Computed values

Crystal  Space group  Case  Method  Average volume per atom [A^3/atom]  experimental value
SnCdZnO$_{3}$  Imm2  -  MACE-MPA-0 (machine-learned potential)  16.0  -
In  I$\bar{4}$3d  -  r2SCAN meta-GGA  26.5  In (I4/mmm): volume 26.14 Å³/atom (diffraction)
AgZn2GaS4  Pmn21  -  SevenNet-l3i5 (machine-learned potential)  21.2  -
2H-SiC  -  -  DFT (PBE)  10.5  volume 10.34 Å³/atom (diffraction)
NbWAl6  P4/mmm  at 8 GPa  rev-vdW-DF2  14.7  -
YAlO$_{3}$  R$\bar{3}$c  -  SevenNet-l3i5 (machine-learned potential)  10.4  YAlO3 (P63/mmc): volume 12.34 Å³/atom (diffraction)
Ge$_{3}$C  C2/m  (010) plane strained biaxially by -2%  DFT (PBE)  16.9  -
ordered GaP$_{0.4}$As$_{0.6}$  I$\bar{4}$m2  (001) plane strained biaxially by -1.6%  DFT (PBE)  22.3  -